DFT results

(100) HInO$_2$ surface (Pmn2$_1$), 4.9 Å slab
functional: GGA-PBE
calculated minimum direct band gap: 1.562 eV
lab value: HInO2 (Pmn21): optical gap 3.7 eV (at an unstated temperature, by diffuse reflectance, on a powder)

scandium gallium aluminum nitride (Sc$_2$GaAlN$_4$) (P4/mmm)
functional: MACE-MPA-0 (machine-learned potential)
lowest optical-branch frequency at the BZ center (negative for an imaginary mode): 76.68 cm-1

Pt$_8$SiGe$_3$ (P4/mmm)
functional: r²SCAN+D3(BJ)-ATM
mean density of states in a window of roughly ±0.4 eV centred on E$_F$: 0.250 states/eV per atom
mixing energy relative to Pt$_2$Si and Pt$_2$Ge in the I4/mmm structure: 2.222 meV per atom

(11-20) intermetallic InPb surface (R-3m), 7.0 Å slab
functional: GGA-PBE
mean nearest-neighbour (NN) spacing: 3.281 Å
distance between the top and bottom atomic planes of the slab: 4.763 Å
shortest interatomic distance: 3.258 Å

WMoSe$_2$Te$_2$ (P-6m2), neutral molybdenum vacancy (V$_\text{Mo}$), biaxial ε$_∥$ = -0.75%, (0001) plane in the ordered lattice's basis, cell size 24 atoms, μ$_i$ at pure-element values
functional: vdW-DF
remark: doubtful: it includes the strain energy of another functional's geometry
formation energy: 4.21 eV

K2WBr5Cl (I4mm)
functional: GGA-PBEsol
remark: doubtful: it includes the strain energy of another functional's geometry
formation energy: -1.17 eV per atom

gray tin (elemental tin)
functional: GFN1-xTB (tight binding)
highest phonon frequency at q = 0 for the cell used in the calculation: 214.8 cm-1

(111) intermetallic Al$_3$Zn surface (Pm-3m), 13.9 Å slab
functional: GGA-PBEsol
remark: doubtful: it includes the strain energy of another functional's geometry
surface formation energy: 0.92 J m⁻²

Li3VO4 (Pmn21), neutral Li-on-V antisite, 32-atom cell, from the pure elements
functional: revTPSS
remark: doubtful: it includes the strain energy of another functional's geometry
formation energy: 9.58 eV

intermetallic Pt$_4$Ni$_3$ (Cm), silver substitutional on nickel (Ag$_\text{Ni}$) (site 2 of 3), 16.7% Ag doping
functional: r²SCAN
mean density of states in a window of roughly ±0.4 eV centred on E$_F$: 0.880 states/eV per atom
spin polarization near E$_F$: -37.99 %
total magnetization of the cell: 6.473 μB
maximum site-projected spin moment: 1.028 μB

(010) Ta$_2$AsP surface (Imm2), 3.4 Å slab
functional: GGA-PBEsol
E$_{vac}$ − E$_{VBM}$: 4.87 eV

Hf$_3$S$_4$Se$_2$ (Cm), atomically thin sheet, number of layers: 1
functional: PBE+D3(BJ)
E$_{vac}$ − E$_{VBM}$: 5.88 eV